First-principles data

Calculations on Nb2CAs MAX phase with r²SCAN yield a shear modulus (isotropic average) of 130 GPa, an effective isotropic Young modulus Y of 325 GPa, a Poisson's ratio (polycrystalline average) of 0.250, a c11 of 350 GPa, a c12 of 120 GPa and a c13 of 160 GPa. With HSE06, we obtain for LiLuF4 (I41/a) a shear modulus (isotropic average) of 37.2 GPa, an effective isotropic Young modulus Y of 97.8 GPa, a Poisson's ratio (polycrystalline average) of 0.315, a c11 of 134 GPa, a c12 of 54.9 GPa and a c13 of 63.1 GPa. Calculations on bcc chromium metal with RPBE yield a shear modulus (isotropic average) of 120 GPa, an effective isotropic Young modulus Y of 279 GPa, a Poisson's ratio (polycrystalline average) of 0.166, a c11 of 367 GPa, a c12 of 24.8 GPa and a c13 of 24.8 GPa. In experiments on it, the shear modulus is 115 GPa (polycrystal, 298 K), the Young's modulus is 279 GPa (300 K, bulk), the Poisson's ratio is 0.21 (isotropic), the C11 is 346 GPa (single crystal) and the C12 is 67.8 GPa (single crystal, 300 K). Calculations on rock-salt NaCl (Fm-3m) with RPBE yield a shear modulus (isotropic average) of 12.4 GPa, an effective isotropic Young modulus Y of 30.7 GPa, a Poisson's ratio (polycrystalline average) of 0.242, a c11 of 36.8 GPa, a c12 of 11.3 GPa and a c13 of 11.3 GPa. In the lab, NaCl (Fm-3m) shows a shear modulus of 14.8 GPa (treated as isotropic solid), a Young's modulus of 38 GPa (cubic, polycrystal, 293 K), a Poisson's ratio of 0.25 (298 K), a C11 of 48.7 GPa (single crystal, 300 K) and a C12 of 12.6 GPa (single crystal).